Simulation summary

- Co4Al3Si (R3): r2SCAN+rVV10 volume 11.4 Å³/atom
- TiWNiAl5 (P2): PET-OMat-S (machine-learned potential) volume 14.8 Å³/atom
- MnSe (P63/mmc): HSE (remark: not the ground state; doubtful: it relaxed to a cell whose proportions differ from the given one's by over 8%) volume 20.9 Å³/atom [observed: MnSe (P63mc): volume = 24.70 Å³/atom (diffraction)]
- Sr3LaRuZnO8 (Amm2), biaxial ε_∥ = +0.8%, (100) plane: MACE-MPA-0+D3(BJ) (machine-learned potential) volume 14.1 Å³/atom
- NiAs-type TiTe, external pressure of 1.5 GPa: HSE volume 20.3 Å³/atom [observed: TiTe (P63/mmc) at ambient pressure: volume = 20.34 Å³/atom (diffraction)]
- Fe5Co2 (C2/m), ε_[010] = +3%, uniaxial: GGA-PBEsol volume 11.1 Å³/atom
- CrNbF6 (P4/mmm), no spin: mBEEF volume 15.5 Å³/atom [observed: CrNbF6 (I4/mmm): volume = 16.22 Å³/atom (293 K, diffraction)]
- In4HgTe3 (Cmmm): r²SCAN volume 30.1 Å³/atom
- Co4Pt3Mn2 (C2/m), biaxial ε_∥ = -3.6%, (001) plane: r²SCAN (remark: doubtful) volume 13.2 Å³/atom
- Ag (R-3m): SOGGA volume 16.4 Å³/atom [observed: Ag (Fm-3m): volume = 16.87 Å³/atom (diffraction)]
- Na2CuSbS4 (Amm2), +1.5% biaxial strain in the (001) plane: MACE-MPA-0 (machine-learned potential) (remark: doubtful: it relaxed to a cell whose proportions differ from the given one's by over 8%) volume 25.5 Å³/atom
- Ca2Cu2AsSb (Pmma): r²SCAN volume 21.7 Å³/atom
- CsBrCl2 (P63/mmc), biaxial ε_∥ = +1%, (0001) plane: vdW-DF volume 52.3 Å³/atom
- BaInCuTe2Se (Cmc21): GGA-PBEsol volume 27.8 Å³/atom
- Hf2Pd3Au4 (C2/m), ε_[010] = +0.8%, uniaxial: GGA-PBEsol volume 16.6 Å³/atom
- MgCu2SiS4 (Pmn21), biaxial ε_∥ = +1%, (001) plane: GGA-PBEsol volume 18.5 Å³/atom [observed: unstrained MgCu2SiS4 (Pmn21): volume = 18.83 Å³/atom (293 K, diffraction)]
- Mo3PtB4 (Pmmm), +1% uniaxial strain along [100]: r²SCAN volume 10.4 Å³/atom
- KMgSbBr2Cl4 (C2): r²SCAN volume 31.2 Å³/atom
- MnSi2 (Fm-3m): DFT-LDA (remark: doubtful) volume 12.9 Å³/atom
- CdZn5SSe5 (P3m1): GGA-PBEsol volume 22.8 Å³/atom
- HfTiNi2Si2 (Amm2), biaxial ε_∥ = +3%, (001) plane: r²SCAN volume 14.8 Å³/atom
- SrCaRu2O6 (C2/m): HSE volume 11.5 Å³/atom
- CdZnSSe (P63mc): SCAN volume 23.8 Å³/atom
- MgSc2Sn2 (P4/mbm): optPBE-vdW volume 23.6 Å³/atom
- ScV2Si4 (I4/mmm), at 8 GPa: GGA-PBEsol volume 13.0 Å³/atom
- GaN (P63/mmc): rev-vdW-DF2 volume 15.8 Å³/atom [observed: GaN (P63mc): volume = 11.52 Å³/atom (diffraction)]
- PtAg15 (P-6m2): optPBE-vdW volume 17.9 Å³/atom
- La4Ir3Sn (Pmm2), external pressure of 3 GPa: r²SCAN volume 25.0 Å³/atom
- Ta2TiSi2C5 (P3m1), P3m1-type order, 30% pairs of dissimilar atoms: GGA-PBEsol volume 12.3 Å³/atom
- La2Cu2PbSn (P-6m2): DFT-LDA volume 23.8 Å³/atom
- Sc4PAsBi2 (P2/m): GGA-PBEsol volume 22.3 Å³/atom
- MnPd3Ag4 (Immm), ferromagnetic (001) sheets with alternating magnetization: r²SCAN volume 16.1 Å³/atom